Relaxed structures from a DFT study of Er on Si's site in Si2CN4 (Aea2)

They can include metastable forms and reference structures, such as a clean host or a free molecule. Learned potentials proposed many of the starting structures, and made any amorphous part.

A periodic cell (C12ErN48Si23, charge +1, atomic moments summing to 1.4 μB), relaxed in r2SCAN:
84
Lattice="10.9346 0 0 5.4673 -6.963 -7.2743 5.4673 6.963 -7.2743" pbc="T T T"
C 16.359 0.054 -14.356
C 10.874 -0.422 -13.626
N 10.78 0.597 -12.982
N 13.699 -1.159 -11.954
N 19.219 -1.22 -11.89
C 19.066 -0.02 -11.917
N 18.882 1.171 -11.893
C 13.671 0.044 -11.845
N 13.628 1.244 -11.689
Si 7.655 -4.125 -9.772
Si 15.854 -2.716 -9.765
Si 16.993 2.856 -9.752
Si 13.152 -4.126 -9.73
Si 10.413 -2.773 -9.749
Si 11.487 2.861 -9.723
Si 8.761 4.19 -9.731
Si 14.246 4.182 -9.696
N 10.653 -1.13 -9.462
C 10.904 0.052 -9.483
C 16.418 0.062 -9.47
N 16.782 1.206 -9.466
N 16.048 -1.083 -9.397
N 11.146 1.232 -9.427
N 17.109 -3.627 -9.14
N 11.65 -3.712 -8.99
N 8.924 -3.253 -8.994
N 14.382 -3.181 -8.982
N 12.996 3.243 -8.975
N 7.532 3.267 -8.962
N 15.733 3.706 -8.967
N 10.269 3.847 -8.98
Er 5.93 -4.861 -7.335
Si 11.478 -4.103 -7.318
Si 8.741 -2.857 -7.307
Si 14.212 -2.79 -7.295
Si 7.722 2.781 -7.315
Si 13.135 2.846 -7.308
Si 15.922 3.997 -7.298
Si 10.41 4.189 -7.298
N 8.177 1.161 -7.158
N 11.029 -5.71 -7.092
N 8.246 -1.253 -7.097
N 13.783 -1.175 -7.091
C 8.208 -0.047 -7.149
C 13.644 0.022 -7.102
N 13.496 1.218 -7.059
N 5.568 5.59 -7.124
N 10.736 5.823 -7.021
N 12.994 -3.78 -6.562
N 10.294 -3.095 -6.566
N 11.633 3.229 -6.553
N 8.89 3.797 -6.565
N 14.39 3.78 -6.567
N 7.678 -3.906 -6.492
N 15.654 -3.229 -6.516
N 6.184 3.015 -6.545
Si 13.155 -4.141 -4.88
Si 4.95 -2.831 -4.889
Si 10.44 -2.741 -4.878
Si 11.463 2.88 -4.877
Si 14.225 4.143 -4.896
Si 8.72 4.191 -4.903
Si 7.749 -4.102 -4.807
Si 6.024 2.777 -4.842
N 5.304 -1.19 -4.676
N 10.85 -1.12 -4.64
C 5.463 -0.002 -4.594
C 10.907 0.085 -4.647
N 10.955 1.29 -4.582
N 5.61 1.191 -4.442
N 13.054 3.082 -4.193
N 4.824 3.832 -4.158
N 10.263 3.933 -4.177
N 6.2 -3.745 -4.12
N 11.647 -3.729 -4.139
N 3.443 -3.191 -4.106
N 8.934 -3.074 -4.101
N 7.553 3.167 -4.135
N 2.951 -1.089 -2.268
N 8.53 -1.139 -2.094
C 2.579 0.038 -2.122
C 8.27 0.036 -2.14
N 8.04 1.221 -2.099
N 2.168 1.184 -1.907

A periodic cell (C12ErN48Si23, charge +3), relaxed in r2SCAN with forces of up to 0.28 eV/Å left:
84
Lattice="10.9346 0 0 5.4673 -6.963 -7.2743 5.4673 6.963 -7.2743" pbc="T T T"
C 16.457 -0.046 -14.287
N 19.364 1.287 -12.378
N 13.281 1.067 -12.195
C 19.328 0.084 -12.069
C 13.641 -0.076 -11.988
N 13.982 -1.213 -11.764
N 19.342 -1.084 -11.817
Si 14.172 4.087 -9.783
Si 7.871 -4.167 -9.722
Si 13.179 -4.192 -9.661
Si 10.515 -2.761 -9.723
Si 16.926 2.701 -9.704
Si 11.407 2.864 -9.725
Si 15.929 -2.895 -9.593
Si 8.654 4.144 -9.616
C 11.034 0.024 -9.461
N 11.167 1.219 -9.464
N 10.921 -1.176 -9.393
C 16.51 -0.131 -9.398
N 16.615 1.064 -9.436
N 16.417 -1.336 -9.305
N 11.648 -3.841 -8.969
N 8.978 -3.089 -9.003
N 12.9 3.311 -8.959
N 15.659 3.658 -8.985
N 7.462 3.12 -8.901
N 10.187 3.772 -8.917
N 17.286 -3.876 -8.781
N 14.416 -3.257 -8.82
N 6.373 -4.112 -7.443
Si 8.804 -2.768 -7.353
N 13.353 -0.991 -7.372
Si 11.464 -4.203 -7.298
Si 14.038 -2.49 -7.257
Si 13.113 2.948 -7.283
Si 15.865 3.962 -7.309
C 13.522 0.199 -7.216
Si 7.67 2.754 -7.231
Si 10.368 4.117 -7.237
N 5.425 5.666 -7.201
Er 15.103 -5.013 -7.146
C 5.409 6.826 -7.145
N 11.317 -5.843 -6.987
N 8.038 1.121 -6.987
N 13.684 1.376 -7.043
N 10.703 5.751 -6.973
C 8.167 -0.067 -6.95
N 7.443 -3.841 -6.755
N 8.297 -1.273 -6.846
N 12.958 -3.694 -6.555
N 10.205 -3.297 -6.547
N 6.142 3.092 -6.489
N 11.615 3.179 -6.482
N 8.879 3.724 -6.457
N 14.342 3.931 -6.533
N 15.451 -2.861 -6.431
Si 7.531 -4.243 -4.918
Si 13.133 -4.089 -4.866
Si 10.367 -2.932 -4.871
Si 4.815 -2.691 -4.795
Si 11.523 2.725 -4.818
Si 6.013 2.801 -4.795
Si 8.799 4.087 -4.775
Si 14.23 4.207 -4.832
N 10.752 -1.304 -4.607
C 11.015 -0.122 -4.623
N 11.29 1.058 -4.582
C 5.424 0.032 -4.388
N 5.625 1.218 -4.428
N 5.233 -1.152 -4.256
N 6.047 -3.791 -4.177
N 8.811 -3.316 -4.179
N 11.59 -3.938 -4.122
N 7.554 3.133 -4.05
N 13.029 3.207 -4.077
N 4.833 3.869 -4.124
N 3.324 -3.14 -4.01
N 10.29 3.623 -3.974
N 8.488 -1.156 -2.384
C 8.367 0.004 -2.16
C 2.783 -0.007 -2.115
N 2.792 1.206 -2.144
N 2.77 -1.205 -2.013
N 8.335 1.213 -1.845

A periodic cell (C12ErN48Si23, atomic moments summing to 0.7 μB), relaxed in r2SCAN with forces of up to 0.12 eV/Å left:
84
Lattice="10.9346 0 0 5.4673 -6.963 -7.2743 5.4673 6.963 -7.2743" pbc="T T T"
C 16.363 0.062 -14.38
C 10.899 -0.402 -13.748
N 10.715 0.632 -13.153
N 19.315 -1.188 -11.878
N 13.855 -1.109 -11.948
C 19.086 -0.003 -11.918
N 18.834 1.173 -11.904
C 13.678 0.081 -11.831
N 13.491 1.263 -11.657
Si 7.722 -4.212 -9.809
Si 16.93 2.745 -9.753
Si 13.195 -4.085 -9.7
Si 15.965 -2.868 -9.741
Si 10.412 -2.779 -9.731
Si 11.46 2.881 -9.746
Si 8.674 4.094 -9.679
Si 14.241 4.192 -9.71
N 10.685 -1.13 -9.492
C 16.463 -0.074 -9.495
C 10.919 0.053 -9.523
N 16.509 1.129 -9.54
N 11.148 1.237 -9.491
N 16.415 -1.274 -9.387
N 17.106 -3.985 -9.205
N 11.676 -3.692 -8.974
N 8.913 -3.234 -8.995
N 7.5 3.059 -8.952
N 12.966 3.284 -8.991
N 15.722 3.692 -8.974
N 10.219 3.797 -8.969
N 14.456 -3.192 -8.922
Si 11.494 -4.085 -7.305
Si 8.728 -2.903 -7.305
Si 14.155 -2.652 -7.285
N 13.46 -1.108 -7.32
Si 7.709 2.729 -7.276
Si 13.136 2.909 -7.321
Si 15.935 3.999 -7.312
Si 10.381 4.193 -7.31
Er 5.686 -4.559 -7.187
C 13.506 0.093 -7.203
N 11.103 -5.713 -7.086
N 8.261 -1.282 -7.062
C 8.208 -0.079 -7.053
N 13.53 1.29 -7.051
N 5.671 5.552 -7.137
N 10.68 5.839 -7.074
N 8.167 1.129 -6.981
N 10.285 -3.111 -6.563
N 11.636 3.277 -6.566
N 8.874 3.788 -6.558
N 14.395 3.843 -6.584
N 7.639 -3.921 -6.515
N 13.004 -3.741 -6.549
N 15.607 -2.802 -6.452
N 6.173 3.006 -6.52
Si 13.123 -4.135 -4.878
Si 10.422 -2.763 -4.878
Si 11.495 2.875 -4.898
Si 8.762 4.214 -4.891
Si 14.247 4.165 -4.902
Si 7.69 -4.078 -4.837
Si 4.858 -2.68 -4.796
Si 6.061 2.811 -4.811
C 10.951 0.053 -4.687
N 11.052 1.253 -4.707
N 10.845 -1.148 -4.613
C 5.447 0.052 -4.364
N 5.805 1.201 -4.41
N 5.096 -1.094 -4.231
N 13.063 3.14 -4.216
N 10.281 3.87 -4.166
N 11.608 -3.771 -4.13
N 6.144 -3.676 -4.145
N 3.386 -3.217 -4.063
N 8.903 -3.081 -4.114
N 7.568 3.258 -4.099
N 4.829 3.815 -4.143
N 2.734 1.132 -2.31
C 2.738 -0.073 -2.234
C 8.296 0.055 -2.167
N 2.734 -1.273 -2.091
N 8.537 -1.125 -2.109
N 8.082 1.243 -2.147

A periodic cell (C12ErN48Si23, charge +2, atomic moments summing to 0.7 μB), relaxed in r2SCAN with forces of up to 0.15 eV/Å left:
84
Lattice="10.9346 0 0 5.4673 -6.963 -7.2743 5.4673 6.963 -7.2743" pbc="T T T"
C 10.8 -0.171 -14.317
C 16.454 -0.03 -14.299
N 19.37 1.287 -12.387
C 19.331 0.083 -12.094
N 13.268 1.086 -12.108
N 19.341 -1.09 -11.852
C 13.63 -0.058 -11.945
N 13.975 -1.202 -11.747
Si 14.17 4.092 -9.785
Si 7.83 -4.21 -9.724
Si 10.48 -2.779 -9.715
Si 16.927 2.708 -9.707
Si 11.404 2.858 -9.73
Si 13.195 -4.169 -9.649
Si 15.981 -2.912 -9.569
Si 8.652 4.134 -9.618
C 11.002 0.02 -9.466
N 11.149 1.214 -9.454
N 10.87 -1.178 -9.415
C 16.499 -0.119 -9.404
N 16.591 1.08 -9.445
N 16.418 -1.319 -9.307
N 11.654 -3.825 -8.969
N 8.951 -3.128 -9.002
N 12.898 3.307 -8.962
N 15.661 3.668 -8.988
N 7.46 3.118 -8.897
N 10.185 3.768 -8.915
N 17.259 -3.952 -8.843
N 14.434 -3.239 -8.817
N 6.403 -4.3 -7.458
N 13.329 -0.995 -7.373
Si 11.462 -4.182 -7.298
Si 8.755 -2.802 -7.345
Si 14.047 -2.489 -7.25
Si 13.101 2.95 -7.287
Si 15.864 3.944 -7.307
Er 15.176 -4.982 -7.186
C 13.494 0.194 -7.22
Si 7.679 2.763 -7.225
Si 10.366 4.131 -7.243
N 5.423 5.64 -7.16
N 11.303 -5.827 -6.996
C 8.229 -0.04 -6.977
N 8.091 1.153 -6.977
N 13.652 1.372 -7.045
N 10.712 5.763 -6.991
N 8.376 -1.236 -6.908
N 7.458 -3.824 -6.713
N 12.959 -3.686 -6.558
N 10.206 -3.278 -6.551
N 6.143 3.076 -6.485
N 11.606 3.192 -6.482
N 8.878 3.754 -6.454
N 14.34 3.913 -6.535
N 15.462 -2.841 -6.427
Si 7.53 -4.212 -4.956
Si 13.142 -4.092 -4.876
Si 10.369 -2.924 -4.878
Si 4.826 -2.693 -4.793
Si 11.512 2.74 -4.816
Si 6.024 2.805 -4.786
Si 8.804 4.11 -4.766
Si 14.226 4.196 -4.832
N 10.761 -1.298 -4.59
C 11.003 -0.112 -4.623
N 11.258 1.072 -4.597
C 5.429 0.035 -4.37
N 5.644 1.219 -4.411
N 6.052 -3.783 -4.167
N 8.815 -3.295 -4.179
N 5.222 -1.145 -4.236
N 11.595 -3.93 -4.126
N 13.026 3.197 -4.091
N 4.828 3.861 -4.124
N 3.331 -3.144 -4.011
N 7.564 3.141 -4.044
N 10.295 3.65 -3.973
N 8.478 -1.154 -2.357
C 8.366 0.012 -2.154
N 2.867 1.172 -2.221
C 2.81 -0.033 -2.139
N 2.757 -1.229 -1.994
N 8.339 1.223 -1.855

A periodic cell (C24ErN96Si47, charge +2, atomic moments summing to 0.7 μB), relaxed in r2SCAN:
168
Lattice="0 -13.9259 0 0 0 -14.5487 10.9346 -6.963 -7.2743" pbc="T T T"
C 10.815 -7.13 -21.594
N 10.778 -8.286 -21.496
N 10.136 -17.307 -21.062
Si 10.395 -16.88 -19.454
Si 7.662 -18.116 -19.41
Si 8.751 -9.842 -19.374
N 10.82 -15.243 -19.249
C 8.214 -7.02 -19.193
N 8.034 -5.829 -19.213
N 8.414 -8.208 -19.144
N 10.276 -10.223 -18.659
N 8.898 -17.187 -18.641
N 7.524 -10.79 -18.641
Si 8.73 -16.777 -16.986
Si 7.692 -11.142 -16.965
Si 4.967 -9.788 -16.989
Si 10.427 -9.809 -16.986
Si 5.988 -4.148 -16.979
N 10.783 -8.173 -16.773
N 8.342 -15.154 -16.746
C 8.192 -13.959 -16.742
N 8.035 -12.764 -16.679
C 5.406 -6.962 -16.697
N 5.567 -5.768 -16.7
N 5.223 -8.157 -16.618
N 7.509 -17.747 -16.238
N 10.253 -17.1 -16.235
N 6.179 -10.746 -16.22
N 3.453 -10.217 -16.225
N 8.913 -10.165 -16.233
N 4.801 -3.126 -16.227
Si 7.671 -18.087 -14.566
Si 10.395 -16.714 -14.565
Si 8.75 -9.778 -14.565
Si 3.426 -9.672 -14.62
Si 2.245 -4.139 -14.585
Si 4.954 -16.732 -14.539
Si 6.046 -11.116 -14.546
C 2.711 -6.982 -14.368
N 2.646 -5.791 -14.443
N 10.736 -15.084 -14.305
C 5.445 -13.91 -14.281
C 10.909 -13.891 -14.306
N 8.313 -8.172 -14.306
C 8.178 -6.974 -14.321
N 8.032 -5.78 -14.269
N 5.279 -15.101 -14.245
N 5.58 -12.709 -14.249
N 1.41 -11.474 -14.214
N 2.77 -8.196 -14.244
N 6.163 -17.711 -13.798
N 8.874 -17.095 -13.839
N 7.556 -10.775 -13.798
N 4.846 -10.091 -13.791
N 10.271 -10.081 -13.805
N 0.72 -3.903 -13.795
N 3.439 -3.203 -13.791
N 2.279 -10.832 -13.692
Si 8.688 -16.687 -12.187
Si 7.717 -11.102 -12.118
Si 4.99 -9.764 -12.093
Si 10.417 -9.684 -12.142
Si 0.557 -4.264 -12.098
Si 6.021 -4.143 -12.124
Si 3.276 -2.88 -12.113
N 8.13 -15.108 -11.96
C 10.853 -20.763 -11.862
N 2.848 -15.177 -11.859
C 8.148 -13.903 -11.907
Si 2.301 -11.174 -11.868
N 10.746 -8.04 -11.874
C 0.037 -7.086 -11.938
C 5.508 -6.956 -11.856
N 0.198 -5.888 -11.857
C 2.795 -13.981 -11.831
N 2.735 -12.771 -11.778
N 8.152 -12.7 -11.789
N 5.356 -8.151 -11.823
N 5.665 -5.764 -11.818
N 10.231 -16.897 -11.458
N 7.549 -17.729 -11.379
N 0.719 -10.827 -11.369
N 6.186 -10.764 -11.375
N 8.906 -10.079 -11.377
N 2.071 -3.859 -11.371
N 4.801 -3.179 -11.378
N 3.475 -10.1 -11.316
Si 10.357 -16.498 -9.79
Si 7.691 -18.052 -9.706
Si 4.957 -16.753 -9.702
Si 0.53 -11.125 -9.666
Si 6.016 -11.126 -9.698
Si 8.732 -9.781 -9.703
Si 2.225 -4.153 -9.677
Si 3.299 -9.752 -9.63
N 10.375 -14.853 -9.49
C 5.522 -13.946 -9.453
C 10.823 -13.735 -9.473
C 0.009 -0.017 -9.469
N 5.379 -15.143 -9.429
N 0.173 -12.749 -9.391
N 5.672 -12.749 -9.418
N 8.335 -8.119 -9.445
C 2.771 -6.952 -9.385
C 8.297 -6.929 -9.419
N 2.616 -5.76 -9.365
N 2.933 -8.146 -9.34
N 8.359 -5.7 -9.286
N 6.166 -17.767 -8.973
N 3.437 -3.155 -8.96
N 8.928 -17.113 -8.927
N 2.064 -10.753 -8.949
N 7.527 -10.731 -8.946
N 4.815 -10.154 -8.932
N 10.252 -10.1 -8.94
N 0.711 -3.787 -8.942
Er 10.414 -18.878 -8.066
Si 2.205 -11.091 -7.256
Si 7.649 -11.126 -7.275
Si 4.959 -9.785 -7.261
Si 5.971 -4.162 -7.284
Si 0.543 -4.125 -7.261
Si 3.272 -2.789 -7.282
Si 8.702 -16.722 -7.219
Si 10.396 -9.992 -7.247
N 2.901 -15.095 -7.015
N 8.312 -15.123 -6.971
C 2.738 -13.901 -7.021
C 8.181 -13.929 -7.034
N 2.572 -12.708 -6.964
N 8.052 -12.736 -7.04
N 5.38 -8.177 -6.99
C 5.472 -6.977 -7.032
N 5.582 -5.778 -7.019
N 0.14 -5.734 -6.97
N 7.48 -17.742 -6.542
N 6.157 -10.773 -6.515
N 0.684 -10.708 -6.532
N 8.892 -10.202 -6.51
N 3.431 -10.104 -6.538
N 2.065 -3.766 -6.527
N 4.785 -3.163 -6.541
Si 4.965 -16.738 -4.866
Si 3.284 -9.741 -4.865
Si 2.223 -4.098 -4.851
Si 6.002 -11.121 -4.839
Si 0.506 -11.005 -4.848
N 5.381 -15.128 -4.584
C 5.485 -13.928 -4.6
N 2.893 -8.121 -4.566
C 2.728 -6.924 -4.59
N 5.586 -12.727 -4.549
N 0.002 -12.596 -4.484
N 2.555 -5.73 -4.546
N 2.085 -10.76 -4.158
N 6.149 -17.746 -4.112
N 4.805 -10.106 -4.113
N 0.714 -3.67 -4.108
N 3.442 -3.122 -4.104
Si 2.126 -11.029 -2.462
Si 0.586 -4.029 -2.448
Si 3.312 -2.714 -2.442
N 2.977 -14.967 -2.217
C 2.562 -13.842 -2.15
N 0.315 -5.652 -2.107
N 2.086 -12.716 -2.018
N 0.66 -10.472 -1.887
N 2.067 -3.63 -1.667

A periodic cell (C24ErN96Si47, charge +2, atomic moments summing to 0.7 μB), relaxed in r2SCAN:
168
Lattice="0 -13.9259 0 0 0 -14.5487 10.9346 -6.963 -7.2743" pbc="T T T"
N 10.875 -8.203 -21.681
C 10.797 -7.053 -21.542
N 9.977 -16.678 -20.954
N 8.464 -5.608 -19.624
Si 7.69 -17.954 -19.379
Si 8.741 -9.679 -19.389
C 8.407 -6.816 -19.359
Si 10.283 -16.527 -19.321
N 8.401 -7.994 -19.152
C 10.872 -13.797 -18.938
N 10.662 -14.974 -18.777
N 7.521 -10.657 -18.685
N 10.26 -10.004 -18.653
N 6.16 -17.801 -18.623
N 8.806 -16.998 -18.525
Si 7.711 -11.102 -17.017
Si 4.997 -9.838 -17.033
N 8.167 -12.715 -16.86
Si 10.419 -9.723 -16.945
Si 6.021 -4.21 -16.924
C 10.888 -20.837 -16.754
Si 8.669 -16.695 -16.847
N 5.425 -8.236 -16.765
C 5.56 -7.04 -16.756
C 8.204 -13.909 -16.699
N 5.716 -5.848 -16.691
N 10.792 -8.109 -16.626
N 8.244 -15.098 -16.49
N 6.178 -10.835 -16.27
N 3.472 -10.146 -16.296
N 10.212 -17.061 -16.17
N 8.89 -10.112 -16.238
N 4.779 -3.275 -16.183
N 7.503 -17.741 -16.135
N 0.926 -11.18 -14.716
Si 3.319 -9.751 -14.653
Si 6.006 -11.187 -14.593
Si 7.688 -18.116 -14.461
Si 4.968 -16.818 -14.509
Si 10.391 -16.742 -14.486
Si 8.72 -9.808 -14.549
Si 2.214 -4.166 -14.517
N 5.387 -15.204 -14.271
C 5.516 -14.007 -14.321
N 5.648 -12.808 -14.31
N 2.967 -8.156 -14.311
C 2.765 -6.968 -14.297
C 8.218 -7 -14.251
N 10.77 -15.131 -14.168
N 8.326 -8.2 -14.229
N 2.567 -5.784 -14.218
N 8.113 -5.8 -14.208
N 1.981 -10.7 -13.989
N 4.763 -10.221 -13.853
N 7.507 -10.808 -13.826
N 10.241 -10.173 -13.812
N 0.685 -3.8 -13.773
N 3.427 -3.19 -13.781
N 6.158 -17.803 -13.722
N 8.893 -17.123 -13.7
Si 7.647 -11.164 -12.15
Si 2.041 -11.104 -12.236
Si 4.887 -9.854 -12.177
N 2.24 -12.777 -12.139
Si 10.406 -9.824 -12.144
Si 0.539 -4.062 -12.072
Si 3.309 -2.79 -12.111
Si 8.774 -16.781 -12.016
C 2.637 -13.916 -12.026
Si 6.018 -4.223 -12.043
N 3.003 -15.057 -11.889
N 8.034 -12.786 -11.866
N 5.221 -8.213 -11.914
C 8.22 -13.976 -11.81
N 10.779 -8.206 -11.841
C 5.454 -7.032 -11.845
N 8.41 -15.164 -11.683
N 5.695 -5.853 -11.708
N 0.143 -5.653 -11.749
N 3.34 -10.239 -11.473
N 6.121 -10.798 -11.409
N 0.573 -10.656 -11.444
N 8.871 -10.171 -11.408
N 2.058 -3.702 -11.354
N 7.557 -17.787 -11.286
N 4.802 -3.21 -11.342
N 10.29 -17.168 -11.234
Si 3.194 -9.804 -9.789
Si 8.736 -9.774 -9.761
Si 4.95 -16.743 -9.676
Si 5.97 -11.101 -9.722
Si 0.449 -11.047 -9.74
Si 2.218 -4.129 -9.69
Si 7.707 -18.061 -9.609
Si 10.493 -16.769 -9.56
N 0.04 -12.676 -9.562
N 2.851 -8.16 -9.608
N 8.477 -8.067 -9.556
C 2.714 -6.962 -9.56
N 5.317 -15.111 -9.45
N 2.584 -5.765 -9.464
C 5.522 -13.925 -9.439
N 5.747 -12.738 -9.363
C 8.365 -6.901 -9.356
N 10.906 -15.173 -9.268
N 8.331 -5.693 -9.052
N 1.974 -10.73 -8.991
N 7.463 -10.595 -8.975
N 4.707 -10.164 -9.012
N 10.227 -10.18 -8.969
N 0.696 -3.763 -8.955
N 6.175 -17.722 -8.912
N 3.443 -3.18 -8.921
N 8.947 -17.11 -8.796
N 7.824 -14.87 -7.36
Si 2.155 -11.114 -7.312
Si 7.648 -10.927 -7.304
Si 10.404 -9.904 -7.301
Si 4.864 -9.762 -7.338
Si 0.536 -4.161 -7.287
Si 8.559 -16.358 -7.232
C 8.006 -13.683 -7.202
Si 5.983 -4.132 -7.234
Si 3.259 -2.814 -7.248
Er 9.719 -18.831 -7.149
C 2.724 -13.931 -7.062
N 2.539 -12.741 -7.104
N 5.209 -8.115 -7.138
C 5.479 -6.946 -7.061
N 0.179 -5.789 -7.056
N 2.912 -15.118 -6.962
N 8.182 -12.509 -7.02
C 0.006 -6.979 -7.007
N 5.787 -5.781 -6.932
N 6.132 -10.665 -6.568
N 3.383 -10.153 -6.557
N 7.499 -17.571 -6.521
N 0.669 -10.775 -6.492
N 8.877 -9.96 -6.543
N 2.043 -3.794 -6.517
N 4.766 -3.194 -6.482
Si 6.025 -11.117 -4.907
Si 3.261 -9.82 -4.87
Si 4.938 -16.776 -4.802
Si 0.537 -11.156 -4.815
Si 2.207 -4.183 -4.85
N 5.777 -12.782 -4.721
C 5.556 -13.968 -4.641
N 2.909 -8.199 -4.563
C 2.742 -7.005 -4.613
N 2.58 -5.81 -4.598
C 0.005 -0.049 -4.597
N 5.355 -15.155 -4.513
N 0.16 -12.78 -4.547
N 2.064 -10.807 -4.096
N 4.782 -10.214 -4.145
N 0.683 -3.831 -4.101
N 3.422 -3.221 -4.07
Si 2.315 -11.196 -2.452
Si 0.536 -4.195 -2.436
Si 3.275 -2.89 -2.39
C 2.824 -13.996 -2.166
N 2.739 -12.792 -2.174
N 0.133 -5.81 -2.153
N 2.906 -15.193 -2.089
C 0.055 -7.009 -2.107
N 0.826 -10.858 -1.564
N 2.03 -3.835 -1.649

A periodic cell (C24ErN96Si47, charge -1), relaxed in r2SCAN:
168
Lattice="0 -13.9259 0 0 0 -14.5487 10.9346 -6.963 -7.2743" pbc="T T T"
N 10.114 -16.831 -20.984
C 10.825 -7.371 -21.007
N 10.663 -20.279 -20.381
Si 7.633 -18.101 -19.378
Si 8.754 -9.801 -19.419
Si 10.324 -16.668 -19.335
C 8.125 -7.004 -19.151
N 8.344 -8.191 -19.132
N 7.868 -5.829 -19.111
C 10.891 -13.916 -18.923
N 10.578 -15.074 -18.807
N 7.546 -10.787 -18.668
N 10.27 -10.15 -18.669
N 8.843 -17.175 -18.583
Si 7.697 -11.151 -16.994
Si 4.937 -9.843 -16.976
Si 10.416 -9.77 -16.994
Si 5.971 -4.2 -16.96
Si 8.683 -16.797 -16.927
C 10.929 -20.866 -16.775
C 8.168 -13.982 -16.714
N 8.087 -12.778 -16.737
N 5.308 -8.217 -16.687
N 10.767 -8.137 -16.747
C 5.442 -7.021 -16.734
N 5.573 -5.822 -16.72
N 8.24 -15.184 -16.628
N 7.483 -17.795 -16.193
N 10.225 -17.11 -16.216
N 6.179 -10.804 -16.245
N 3.427 -10.232 -16.25
N 8.907 -10.168 -16.243
N 4.76 -3.234 -16.207
Si 6.026 -11.139 -14.562
Si 3.254 -9.917 -14.553
Si 8.752 -9.813 -14.565
Si 7.645 -18.112 -14.517
Si 4.913 -16.78 -14.54
Si 10.385 -16.756 -14.548
Si 2.231 -4.274 -14.534
Er 0.239 -11.617 -14.432
N 0.106 -1.399 -14.433
N 5.273 -15.147 -14.291
N 10.726 -15.121 -14.275
C 5.465 -13.957 -14.316
C 10.924 -13.933 -14.327
N 5.66 -12.768 -14.281
N 2.833 -8.281 -14.305
N 8.365 -8.189 -14.305
C 2.77 -7.079 -14.319
C 8.188 -6.998 -14.287
N 2.721 -5.869 -14.272
N 8.008 -5.808 -14.203
N 6.137 -17.731 -13.773
N 8.869 -17.13 -13.802
N 2.177 -10.939 -13.761
N 7.547 -10.791 -13.817
N 10.264 -10.155 -13.808
N 4.831 -10.143 -13.835
N 0.69 -4 -13.799
N 3.4 -3.221 -13.795
Si 4.954 -9.776 -12.16
Si 8.731 -16.765 -12.125
Si 2.229 -11.101 -12.094
Si 7.685 -11.123 -12.134
Si 10.43 -9.812 -12.127
Si 0.561 -4.189 -12.098
Si 5.988 -4.141 -12.094
Si 3.263 -2.786 -12.135
N 2.909 -15.078 -11.917
N 8.344 -15.139 -11.858
C 8.197 -13.943 -11.88
N 5.35 -8.149 -11.911
C 5.475 -6.952 -11.88
C 2.741 -13.888 -11.788
N 8.047 -12.747 -11.84
N 10.841 -8.199 -11.847
N 5.604 -5.755 -11.783
N 0.268 -5.789 -11.673
N 2.584 -12.705 -11.598
N 7.514 -17.725 -11.354
N 10.247 -17.124 -11.417
N 0.679 -10.685 -11.397
N 6.17 -10.744 -11.395
N 8.905 -10.155 -11.391
N 3.449 -10.099 -11.376
N 2.062 -3.749 -11.365
N 4.779 -3.147 -11.37
Si 7.673 -18.099 -9.678
Si 10.455 -16.883 -9.715
Si 4.942 -16.717 -9.695
Si 0.522 -11.079 -9.727
Si 6.01 -11.084 -9.717
Si 8.78 -9.821 -9.708
Si 3.282 -9.748 -9.71
Si 2.222 -4.113 -9.695
C 5.473 -13.898 -9.464
N 0.152 -12.71 -9.453
C 8.236 -6.999 -9.456
C 2.77 -6.925 -9.453
N 10.856 -15.265 -9.393
N 5.284 -15.087 -9.446
N 5.662 -12.709 -9.42
N 8.501 -8.174 -9.435
N 2.93 -8.119 -9.427
N 7.981 -5.819 -9.414
N 2.618 -5.729 -9.414
N 2.04 -10.701 -8.975
N 7.518 -10.725 -8.964
N 10.254 -10.303 -8.963
N 4.798 -10.118 -8.966
N 0.702 -3.763 -8.957
N 6.163 -17.679 -8.937
N 8.941 -17.218 -8.904
N 3.43 -3.141 -8.938
Si 8.665 -16.672 -7.266
N 7.994 -15.112 -7.299
Si 2.207 -11.08 -7.307
Si 7.686 -11.097 -7.292
Si 10.465 -9.925 -7.295
Si 4.96 -9.767 -7.293
Si 0.546 -4.15 -7.291
Si 5.981 -4.123 -7.262
Si 3.262 -2.795 -7.261
C 8.042 -13.913 -7.175
C 2.73 -13.906 -7.056
N 2.591 -12.71 -7.073
C 5.456 -6.944 -7.055
N 2.868 -15.103 -6.982
N 8.07 -12.717 -7.014
N 5.345 -8.145 -7.018
N 0.185 -5.78 -7.046
N 5.563 -5.745 -7.036
N 3.443 -10.124 -6.565
N 7.493 -17.72 -6.504
N 0.694 -10.74 -6.548
N 6.175 -10.735 -6.541
N 8.919 -10.157 -6.543
N 2.055 -3.789 -6.533
N 4.772 -3.151 -6.505
Si 0.55 -11.126 -4.873
Si 6.028 -11.121 -4.871
Si 3.298 -9.812 -4.882
Si 2.209 -4.181 -4.865
Si 4.914 -16.751 -4.819
N 0.161 -12.766 -4.675
C 5.455 -13.939 -4.612
N 5.65 -12.751 -4.649
N 2.914 -8.192 -4.585
C 2.758 -6.999 -4.639
N 2.605 -5.804 -4.636
C 0.032 -0.036 -4.65
N 5.253 -15.124 -4.518
N 2.107 -10.82 -4.189
N 6.122 -17.722 -4.077
N 4.809 -10.164 -4.118
N 0.69 -3.857 -4.115
N 3.403 -3.218 -4.086
Si 2.228 -11.203 -2.503
Si 0.544 -4.276 -2.448
Si 3.235 -2.901 -2.401
N 2.714 -12.821 -2.282
C 2.771 -14.022 -2.224
C 0.054 -7.108 -2.208
N 0.188 -5.909 -2.245
N 2.833 -15.221 -2.103
N 0.68 -11.003 -1.907
N 2.049 -3.919 -1.671
